With r2SCAN meta-GGA, we obtain for the K-Cu-Ag compound KCu32Ag6 in P-3m1, trigonal a volume of 14.2 Å³ per atom.
With r2SCAN meta-GGA, we obtain for the sodium molybdenum telluride Na2Mo3Te4 in P-1, triclinic a volume of 25.9 Å³ per atom.
With r2SCAN meta-GGA, we obtain for Hf8C3N2 in C2/m a volume of 14.8 Å³ per atom.
Calculations on the tantalum oxide Ta3O in C2/m, monoclinic with r2SCAN meta-GGA yield a volume of 14.6 Å³ per atom.
With r2SCAN meta-GGA, we obtain for Hf2BN in R-3m, rhombohedral a volume of 12.4 Å³ per atom.
Calculations on Ni4MnGe3O12 in R-3 with r2SCAN+U yield a volume of 9.6 Å³ per atom.
Calculations on Na2ScHf2As3S2 in I4/mmm, tetragonal with r2SCAN+rVV10 yield a volume of 20.5 Å³ per atom.
Calculations on the Zr-Ga compound ZrGa3 in Pm-3m, cubic with r2SCAN meta-GGA yield a volume of 17.1 Å³ per atom. Experiment gives ZrGa3 (I4/mmm) a volume of 17.21 Å³/atom (diffraction).